Calculated properties

At the r2SCAN+rVV10 level, the In_Cd defect (site 2 of 6) in ZnCd3S3Te (No. 1) (1 of 12 replaced) (remark: doubtful: it includes the strain energy of another functional's geometry) shows a substitution energy E_sub of 1.04 eV.
At the DFT (PBEsol) level, BiCu3S4 (No. 121) shows a mean density of states in a window of roughly ±0.4 eV centred on EF of 0.578 states/eV per atom.
According to TASK, ErCsS2 (No. 166) has a largest on-site spin moment of 2.761 μ_B.
According to r2SCAN meta-GGA, the (001) surface of SnFrTe3 (No. 2) (t_film = 7.1 Å) has an E_vac − E_CBM of 3.18 eV.
At the DFT (PBEsol) level, a (100) thin film of Al8Mo2Nb (with a thickness of about 14 Å, orientation given in the ordered crystal's own axes) shows a WF of 3.97 eV.
According to rVV10, Ga4Se3S (Pmc21) (remark: without LO-TO splitting) has a top zone-centre optical mode of 305 1/cm. When Ga4Se3S (alloy, P-6m2) is measured, the highest zone-centre phonon is 324.9 cm⁻¹ (300 K, Raman scattering).
According to DFT (PBEsol), the neutral Va_Au defect in Au2Mg2Ba (No. 139) (25-atom cell, chemical potentials of the pure elements) has a ΔEf of 1.63 eV.
At the rVV10 level, Co substituting for Se in beta-GaSe (P63/mmc) (1 in 16) (remark: doubtful) shows a net magnetic moment of the simulation cell (spin only) of 1 μ_B.
At the DFT-LDA level, the C_N defect (site 2 of 6) in TiZrN2 (No. 156) (5.56% C substitution) shows a mean density of states in a window of roughly ±0.4 eV centred on EF of 0.357 states/eV per atom.
At the DFT (PBEsol) level, a (11-20) thin film of CrLiSe2 (thickness ≈ 7 Å, indexed as {110} in the underlying cubic cell, Cu substituted for the outermost Li) shows a WF of 4.88 eV.
According to DFT (PBEsol), LaLuGa2O6 (R32) has a formation energy of -2.71 eV/atom.
At the HLE17 level, the (100) surface of Ga2InAs2Sb (No. 44) (t_film = 6.3 Å) shows an E_vac − E_CBM of 5.00 eV.
According to Stillinger-Weber (force field), ZnCd5S4Se2 (No. 25) has a Hill-averaged shear modulus GH of 37.83 GPa, a VRH-averaged elastic modulus E of 94.37 GPa, a Poisson's ratio νH in the Hill approximation of 0.247, a longitudinal acoustic velocity (polycrystalline average) of 4.710 km s⁻¹, a polycrystalline transverse sound velocity of 2.729 km s⁻¹ and a Debye characteristic temperature from elastic data of 308.9 K.
At the SOGGA11 level, the neutral Va_La defect (site 2 of 2) in AlLa5Se8 (No. 82) (28-atom cell, chemical potentials of the pure elements) (remark: doubtful: it includes the strain energy of another functional's geometry) shows a ΔEf of 4.08 eV.
According to HSE06 hybrid DFT, RuOs2P12 (P-1) has a theoretical bandgap energy of 2.00 eV.
At the DFT (PBEsol) level, the neutral Va_Pd defect (12-fold site) in HgPd5P (No. 123) (28-atom cell, chemical potentials of the pure elements) shows a ΔEf of 1.04 eV.